Computed values

Formula, Symmetry, System, observed, Theory, V/N [Å³/atom]
wurtzite InAs, #186, "(0001) biaxial strain, ε = +1%", unstrained InAs (F-43m): volume 27.79 Å³/atom (diffraction), DFT (PBEsol), 28.6
Co, #225, -, "volume 11.13 Å³/atom (291 K, diffraction)", DFT (PBEsol), 10.5
MgInAlO4, #74, -, -, BLYP, 12.0
GaAl3N4, #215, "(001) biaxial strain, ε = -1%", -, MACE-MPA-0 (machine-learned potential), 10.8